Computed values

We ran an independent-particle absorption spectrum (r²SCAN, shifted to HSE06's gap) on NbOBr2 (space group C2) (remark: by direct transitions alone, 0.33 eV above the indirect gap) and found that its absorption onset (α = 1 μm⁻¹) is 2.06 eV.
When barium hexafluorotitanate (BaTiF6) (space group R-3m) is calculated with HSE06, the theoretical VBM–CBM gap is 6.71 eV.
We ran r2SCAN on Mo2GaAlB4 (space group P-6m2) and found that its mass per unit volume is 6.67 g cm⁻³, its cohesion energy is 5.49 eV/atom and its total DOS at the Fermi energy is 0.365 per eV per atom.
We ran r2SCAN on RbRu2P2 (space group I4/mmm) and found that its r2SCAN electron-phonon resistivity at 300 K in the lowest-resistivity direction is 16.36 μΩ·cm, its ρ_max/ρ_min over crystal directions in r2SCAN is 6.19, its r2SCAN electron-phonon resistivity at 77 K in the Ziman approximation is 2.36 μΩ·cm, its temperature coefficient of the phonon-limited resistivity at 300 K in r2SCAN is 0.41 % per K, its Drude scattering time τ at 300 K is 20.0 fs and its unscreened plasma frequency ωp from the r²SCAN functional is 3.28 eV.
When TaMoSe3Cl (space group P3m1) is calculated with r²SCAN+D4, the electron band mass is 0.83 m_0.
We ran r2SCAN on Nb4CoSi (space group P4/mcc) and found that its α²F-weighted log-average phonon energy from r2SCAN is 19.0 meV, its λL (clean limit, r2SCAN) is 95 nm, its coherence length ξ of the defect-free superconductor is 27 nm, its r2SCAN superconducting gap anisotropy on the Fermi surface is 33 % and its electron–phonon coupling constant times mean square phonon energy in r2SCAN is 339 meV².
When NaInSe2 (space group R-3m) is calculated with r2SCAN, the volume per atom is 24.1 A^3/atom. Measurements on NaInSe2 (R-3m) find a volume of 23.79 Å³/atom (diffraction).
We ran r2SCAN on ordered Mg0.8Hg0.2O (space group R-3m) and found that its mass per unit volume is 5.86 g cm⁻³, its energy relative to competing phases is 24 meV per atom and its cohesion energy is 4.59 eV/atom.
We ran r²SCAN+rVV10, from the Fermi surface on LaCuP2 (space group I4/mmm) and found that its mean plasma energy ħω_p is 4.70 eV.
We ran r²SCAN+rVV10 on KBaBi2O6 (space group I-42m) and found that its volume per atom is 15.4 A^3/atom.
When PrRh2IrB2 (space group P6222) is calculated with r²SCAN+rVV10, from the Fermi surface, the mean plasma energy ħω_p is 4.73 eV.
We ran r2SCAN on SrPd2Cd2 (space group I4/mmm) and found that its phonon-limited electrical resistivity at 300 K in the lowest-resistivity direction is 7.57 μΩ·cm, its ratio of the largest to the smallest principal resistivity is 1.47, its r2SCAN electron-phonon resistivity at 77 K in the Ziman approximation is 1.74 μΩ·cm, its temperature coefficient of the phonon-limited resistivity at 300 K in r2SCAN is 0.345 % per K, its Drude mean free time of electrons at 300 K from the r2SCAN functional is 23.5 fs and its unscreened plasma frequency ωp from the r²SCAN functional is 4.96 eV.
When NbHSeS (space group P63mc) is calculated with optB86b-vdW, the enthalpy of formation is -0.86 eV/atom.
We ran r2SCAN on cubic aluminum phosphide and found that its theoretical VBM–CBM gap is 1.93 eV. Measurements on it find a band gap of 2.5 eV (0 K).
When Zr3Ga5 (space group Cmcm) is calculated with r2SCAN, the magnetization M is 0.00 Bohr magnetons per atom.
When Pr4O5Se (space group Pm) is calculated with r2SCAN, the electronic dielectric constant is 4.79, the lowest optical phonon frequency at Γ is 52 cm⁻¹, the frequency of the highest optical mode at the Γ point (LO–TO splitting included) is 541 cm⁻¹ and the mean polar phonon frequency is 65 cm⁻¹.
We ran Boltzmann equation in PET-MAD (on a structure that the potential relaxed and DFT didn't) on O3-sodium cobalt oxide (temperature: 300) and found that its direction-averaged lattice thermal conductivity at 300 K from the phonon BTE with a machine-learning interatomic potential is 41.10 W/(m·K), its lattice thermal conductivity along the most conductive direction at 300 K from the Boltzmann transport equation with a machine-learned potential is 54.40 W/(m·K), its min. principal κL (300 K, BTE, MLIP) is 14.4 W/(m·K), its κph anisotropy ratio (max/min, 300 K, MLFF + BTE) is 3.79, its mean lattice contribution to the thermal conductivity at 300 K with all elements monoisotopic (Boltzmann equation, machine-learnt potential) is 41.10 W/(m·K) and its average phonon linewidth-to-frequency ratio at 300 K from the Boltzmann transport equation with a machine-learned interatomic potential is 0.8 %. As measured, it has a thermal conductivity of 37 W/(m K) (in the basal plane, 300 K).
We ran r2SCAN on CsIO3 (space group R3m) and found that its volume per atom is 20.6 A^3/atom. In the lab, CsIO3 (R3m) shows a volume of 20.37 Å³/atom (296 K, diffraction).
When YCoNi2B2 (space group Cmmm) is calculated with PBE, the volume per atom is 11.1 A^3/atom.
We ran HSE06 on (HF)(NOF3) (space group P21) and found that its theoretical VBM–CBM gap is 7.97 eV.
We ran r²SCAN+rVV10 on RbKSe (space group P-62m) (remark: without LO-TO splitting) and found that its top zone-centre optical mode is 143 cm⁻¹.
We ran PBEsol on Li3Sn2Cl7 (space group Cm) and found that its volume per atom is 21.0 A^3/atom.
When Mg2BC (space group P63/mmc) is calculated with r2SCAN, the enthalpy of formation is 0.07 eV/atom.
When LiSb3O4Br2 (space group P1) is calculated with G₀W₀@r²SCAN (with r²SCAN's spin-orbit coupling added), the theoretical spin-orbit-corrected G0W0 minimum direct gap is 4.17 eV and the theoretical difference between the direct and fundamental band gaps (G0W0+SOC) is 0.33 eV.
We ran r²SCAN+rVV10 on TaNb4Sb2Te2 (space group Cm) and found that its mass per unit volume is 9.00 g cm⁻³, its energy relative to competing phases is 8 meV per atom, its cohesion energy is 5.48 eV/atom and its total DOS at the Fermi energy is 0.52 per eV per atom.
When Te2SO7 (space group Pmn21) is calculated with r²SCAN+D4, the mass per unit volume is 4.61 g cm⁻³ and the energy relative to competing phases is -47 meV per atom. Measurements on it find a density of 4.61 g/cm³ (calculated from X-ray cell).
We ran r²SCAN+rVV10, from the optical spectrum on PtCu7 (space group Fm-3m) and found that its free-carrier plasma energy is 6.22 eV.
When tin(II) phosphite (SnHPO3) (space group R3) (wavelength: 1064) is calculated with crystal optics for second-harmonic generation (r²SCAN+rVV10's bands, shifted to HSE06's gap), the Δn(1064 nm) is 0.072 and the shortest phase-matching SHG output wavelength is 353 nm.
We ran r²SCANh on BaHgO2 (space group R-3m) and found that its volume per atom is 23.7 A^3/atom. As measured, BaHgO2 (P6322) has a volume of 20.59 Å³/atom (diffraction).
We ran r2SCAN on TlBa2TaO6 (space group R-3) and found that its mass per unit volume is 8.39 g cm⁻³ and its cohesion energy is 5.79 eV/atom.
We ran r2SCAN on AcPdSn (space group Imm2) and found that its volume per atom is 26.9 A^3/atom.
We ran r²SCAN+rVV10 on Zr3Bi2Sb (space group Cmcm) and found that its total solar absorptance of a smooth, flat surface is 49 %, its −Re(ε)/Im(ε) at a wavelength of 532 nm is 0.00, its optical reflectivity at a wavelength of 532 nm is 49 % and its visible light transmittance of a film 10 nm thick is 23 %.